First-principles data

At the HSE06 level, CoMnS4 [P21/c] shows a calculated band gap of 1.13 eV.
At the r2SCAN level, BiGaZrO5 [C2/c] shows a mean electron effective mass of 1.10 m_e.
At the HSE06 level, CaEu3N2H2 [Cm] shows a calculated least direct gap of 0.97 eV.
At the r2SCAN level, Y6C2OS3 [C2/m] shows a plasma frequency of 4.09 eV, a rms Fermi velocity of 6.74 ×10⁵ m/s, a resistivity times mean free path of 20.4 ×10⁻¹⁶ Ω m², a lowest plasma frequency of 3.82 eV, a highest plasma frequency of 4.25 eV and a resistivity times mean free path along best axis of 18.9 ×10⁻¹⁶ Ω m².
At the r²SCAN+rVV10 level, Sr3TaP4 [Pnma] shows a mean Bader basin volume (Sr) of 19.8 Å³, a mean Bader basin volume (Ta) of 17.1 Å³ and a mean Bader basin volume (P) of 32.3 Å³.
According to r²SCAN+rVV10 shifted to the HSE06 gap, K2Y2PaSe6 [C2/m] has a refractive index at 589 nm (perpendicular to the ab plane) of 2.16, a refractive index at 589 nm (along b) of 2.49 and a refractive index at 589 nm (along a) of 2.50.
According to r²SCAN+rVV10, Ba7As4O [C2/m] has a bulk over shear modulus of 2.10, a longitudinal sound speed of 3.15 km/s, a transverse sound speed of 1.70 km/s, a mean sound speed of 1.90 km/s, a Debye temperature of 171 K and a minimum lattice thermal conductivity of 0.33 W/(m K).
At the r2SCAN level, TaWIr2 [Pmmm] shows a mean Bader charge (Ta) of 1.35 e, a mean Bader charge (W) of 0.82 e and a mean Bader charge (Ir) of -1.09 e.
According to r2SCAN, Y3IrC4 [C2/m] has a states at the Fermi level per eV per atom of its element (Y 4d) of 0.38, a states at the Fermi level per eV per atom of its element (Ir 5d) of 0.13 and a states at the Fermi level per eV per atom of its element (C 2p) of 0.11.
At the r2SCAN level, Cr3RhP4 [Pm] shows a log moment slope with log volume of 1.62 and a hydrostatic bulk modulus of 109 GPa.
At the r²SCAN+rVV10 level, CaSb6S8I4 [P-1] shows a formation energy of -0.58 eV/atom.
According to r²SCAN+rVV10 shifted to the HSE06 gap, K3CeU2Se6 [C2/m] has a refractive index at 589 nm (at 40° from b) of 1.89, a refractive index at 589 nm (at 40° from a) of 1.89 and a refractive index at 589 nm (perpendicular to the ab plane) of 2.27.
According to r2SCAN, Nb2VCo9 [P4/mmm] has a colour CIELAB (L*) of 85, a colour CIELAB (a*) of 2, a colour CIELAB (b*) of -2 and a colour CIELAB (C*) of 2.
At the r2SCAN level, LuV2Al20 [Fd-3m] (remark: metallic, and in good metals electrons carry most of the heat) shows a bulk over shear modulus of 1.58, a longitudinal sound speed of 7.17 km/s, a transverse sound speed of 4.21 km/s, a mean sound speed of 4.66 km/s, a Debye temperature of 550 K and a minimum lattice thermal conductivity of 1.4 W/(m K). Measurements on it find a Debye temperature of 502 K (CeCr2Al20-type cubic, ceramic, calorimetric, heat capacity).
According to r2SCAN, MgCu5Al2 [P4/mmm] has a mean interband ε2 from 800 to 2500 nm of 8.4.
At the r²SCAN+rVV10 level, IrSI [Pmmn] shows a mean Bader basin volume (Ir) of 16.9 Å³, a mean Bader basin volume (S) of 17.8 Å³ and a mean Bader basin volume (I) of 39.8 Å³.
According to r²SCAN+rVV10, SbTe2 [P-3m1] has an interband ε2 (0.5 eV) of 19, an interband ε2 (0.75 eV) of 49, an interband ε2 (1 eV) of 29, an interband ε2 (1.25 eV) of 13, an interband ε2 (1.5 eV) of 8.0 and an interband ε2 (2 eV) of 12.
According to r2SCAN, Sr2CeCu2Se5 [C2/m] has a hole mass (along b) of 0.87 m_e, a hole mass (at 3° from a) of 1.5 m_e and a hole mass (at 3° from the normal to the ab plane) of 12 m_e.
According to r2SCAN, TaRh2 [I41/amd] has an interband ε2 (0.5 eV) of 58, an interband ε2 (0.75 eV) of 39, an interband ε2 (1 eV) of 38, an interband ε2 (1.25 eV) of 33, an interband ε2 (1.5 eV) of 36 and an interband ε2 (2 eV) of 42.
According to r2SCAN, W2RuB2 [Pnnm] has a plasma frequency of 3.46 eV, a rms Fermi velocity of 2.93 ×10⁵ m/s, a resistivity times mean free path of 13.6 ×10⁻¹⁶ Ω m², a lowest plasma frequency of 2.88 eV, a highest plasma frequency of 3.83 eV and a resistivity times mean free path along best axis of 10.4 ×10⁻¹⁶ Ω m².
At the r2SCAN level, Y4Ni2SnGe4 [C2/m] shows a permittivity at 633 nm (ε1) of 2.7 and a permittivity at 633 nm (ε2) of 21.
According to r2SCAN, Fe2RhPd [P4/mmm] has a resistivity times mean free path along worst axis of 14.0 ×10⁻¹⁶ Ω m² and a spin polarisation of current of 61 %.
At the r2SCAN level, Mg2IrSn [P63/mmc] shows a mean Bader basin volume (Mg) of 6.5 Å³, a mean Bader basin volume (Ir) of 38.1 Å³ and a mean Bader basin volume (Sn) of 25.5 Å³.
According to r²SCAN with spin–orbit coupling, TlBiSnS3 [P21/m] has a valence spin splitting of 0.00 meV, a valence spin splitting coefficient α of 0.00 eV Å, a conduction spin splitting of 0.00 meV and a conduction spin splitting coefficient α of 0.00 eV Å.